Calculations on Ge$_{2}$Se$_{3}$Sn$_{2}$Te in No. 123 (at 0.5 GPa) with DFT-HSE06 yield a calculated bandgap energy of 0.00 eV.
Calculations on CaGe$_{2}$Y$_{2}$ in No. 127 with DFT-PBE yield a ρ of 4.839 g/cm³, a mean distance to the closest neighbouring atom of 2.870 angstrom, an a-axis length of 7.610 angstrom, a lattice parameter c of 4.303 angstrom and a mean distance d$_{avg}$ of the 4 nearest atoms from the Ca site of 3.034 angstrom.
Calculations on Hf$_{2}$NbO$_{9}$Sr$_{3}$ in No. 123 with DFT-PBE yield an E$_{form}$ of -3.19 eV per atom.
With DFT (LDA), we obtain for moncheite (platinum ditelluride) a density of electronic states g(E) within roughly 0.2 eV on either side of the Fermi level of 0.420 states/eV per atom and an average v$_{F}$ of 5.907 10⁵ m/s.
With DFT-r2SCAN, we obtain for Ga5P2As2Sb in Imm2 a lowest optical phonon frequency at Γ (imaginary shown as negative) of 52.53 cm^-1.
Calculations on CdLa$_{2}$S$_{4}$ in No. 227 (at 1.5 GPa) with DFT (LDA) yield an a-axis length of 11.43 angstrom, a ρ of 4.611 g/cm³, a mean distance to the closest neighbouring atom of 2.616 angstrom and a mean distance d$_{avg}$ of the 6 nearest atoms from the La site of 2.825 angstrom. Experiment gives CdLa2S4 (Th3P4 type, I-43d) at ambient pressure a density of 5.19 g/cm³ (X-ray density).
Calculations on TiTa2Nb3N6 in P3m1 (+1.6% biaxial strain in the (0001) plane) with PET-MAD-S 1.6 (machine-learned potential) yield an atomic volume of 11.0 A^3/atom.
Calculations on rock-salt lanthanum arsenide in No. 225 (at 3 GPa) with PET-OMat-S (machine-learned potential) yield an atomic volume of 28.5 A^3/atom. In experiments on LaAs (Fm-3m) at ambient pressure, the volume is 28.72 Å³/atom (diffraction).
Calculations on FeMn3Zn4 in P4/mmm (+3% biaxial strain in the (001) plane) with LAK yield a total magnetic moment per atom of 1.63 μB per atom.
With GFN1-xTB (tight binding), we obtain for MoS$_{2}$Se$_{2}$W in No. 187 (-2% uniaxial strain along [1-100]) an energy difference ΔE with respect to the unstrained lattice of 3.830 meV/atom and a uniaxial normal stress (compression negative) of -3.422 GPa.
With RPBE, we obtain for C$_{2}$Ge$_{2}$PbSi$_{3}$ in No. 8 (+1% biaxial strain in the (001) plane) a calculated bandgap energy of 0.00 eV.
Calculations on zinc-blende GaSb in F-43m (+3% biaxial strain in the (001) plane) with SevenNet-0 (machine-learned potential) yield an atomic volume of 30.8 A^3/atom.
Calculations on Br$_{6}$Cs$_{2}$CuSb in No. 123 with PET-OMAD-S (machine-learned potential) yield an elastic constant C$_{44}$ of 9.97 GPa.
With DFT-PBE, we obtain for B$_{2}$La$_{2}$Mn$_{5}$ in No. 166 an atomic volume of 14.5 A^3/atom.
With revPBE+D3(BJ), we obtain for Lu$_{4}$O$_{3}$Se$_{3}$ in No. 8 a CBM effective mass of 0.66 m_e.
With PET-OMat-S+D3(BJ) (machine-learned potential), we obtain for vanadium(II) bromide (VBr$_{2}$) in No. 164 (on the lattice of VI2) a G$_{Hill}$ of 7.98 GPa, a polycrystalline Young's modulus (Hill) of 16.80 GPa, an elastic constant C$_{11}$ of 45.90 GPa, an elastic constant C$_{12}$ of 4.16 GPa, an elastic constant C$_{13}$ of -0.60 GPa and an elastic constant C$_{33}$ of 1.64 GPa.